Calculated properties

According to HSE06 hybrid DFT, the (110) surface of CdZnS2 (Pmn21) (13.7 Å film) has an electron affinity of 3.8 eV.
At the HSE06 hybrid DFT level, the (001) surface plane of GaBiO3 (#14) (film thickness 7.5 Å) shows an electron affinity of 2.1 eV.
According to HSE06 hybrid DFT, a sheet of GeSe (R-3m) (2 layers) has an electron affinity of 3.8 eV. When GeSe (Pnma) is measured, the electron affinity is 4.27 eV (ionisation energy less the band gap).
At the optB88-vdW level, the (001) surface plane of lanthanum orthoantimonate (#88) (film thickness 5.8 Å) shows an electron affinity of 3.9 eV.
At the HSE06 hybrid DFT level, the (100) surface plane of HfCs2Cl4Br2 (#12) (film thickness 12.7 Å) shows an electron affinity of 1.9 eV.
According to HISS+SOC, the (100) surface plane of In2TeS4 (#87) (film thickness 10.9 Å) has an electron affinity of 4.4 eV.
According to r2SCAN meta-GGA, the (10-11) surface plane of calcium hafnium oxide (#148) (film thickness 9.1 Å) has an electron affinity of 1.2 eV.
At the r2SCAN meta-GGA level, the (11-20) surface of CdInPSe (R3m) (10.5 Å film) shows an electron affinity of 4.2 eV.
At the DFT (PBEsol) level, the (001) surface plane of MoYN3 (#15) (film thickness 8.6 Å) shows an electron affinity of 4.3 eV.
According to rVV10, a sheet of AcSbOSe2 (P4/nmm) (1 layer) has an electron affinity of 5.1 eV.
According to r2SCAN meta-GGA, the (101) surface of InGaTe2 (I4/mcm) (5.2 Å film) has an electron affinity of 4.2 eV.
According to DFT (PBEsol), the (100) surface plane of Ca2CdAsBi (#36) (film thickness 4.5 Å) has an electron affinity of 3.6 eV.
At the optB86b-vdW level, a (10-10) film of CdO (about 13 Å thick) shows an electron affinity of 5.6 eV.
According to HSEsol, the (001) surface plane of ZnNi4O5 (#71) (film thickness 21.9 Å) (remark: not the ground state; doubtful: this k-mesh is coarse for a metal) has an electron affinity of 3.3 eV.
According to HISS+SOC, a two-dimensional crystal of Bi2S2Te (#166) (3 monolayers) has an electron affinity of 5.8 eV.
According to HISS, a two-dimensional crystal of SnVS4 (#12) (2 monolayers) (remark: doubtful) has an electron affinity of 6.3 eV.
According to HSE06 hybrid DFT, the (11-20) surface plane of Cd3MgSeTe3 (#156) (film thickness 9.0 Å) has an electron affinity of 3.6 eV.
At the r2SCAN meta-GGA level, the (100) surface plane of MgCs2I4 (#139) (film thickness 8.7 Å) shows an electron affinity of 2.2 eV.
At the DFT (PBEsol) level, the (001) surface plane of ruthenium diselenide (#205) (film thickness 12.0 Å) shows an electron affinity of 4.6 eV.
According to DFT (PBEsol), the (100) surface plane of K3H2F (#71) (film thickness 7.7 Å) has an electron affinity of 0.8 eV.
According to GAM, a two-dimensional crystal of InSiTe3 (#162) (3 monolayers) has an electron affinity of 4.3 eV.
At the DFT-LDA level, the (010) surface plane of Bi3ScO6 (#14) (film thickness 9.2 Å) shows an electron affinity of 3.5 eV.
At the DFT (PBEsol) level, a (11-20) slab of CuKCl2 (film thickness ~10 Å, plane indexed on the ordered lattice, Rb replacing the outermost K atoms) shows an electron affinity of 2.0 eV.
At the mBEEF level, the (11-20) surface of CdIn4P4Se (R3m) (8.4 Å film) shows an electron affinity of 4.1 eV.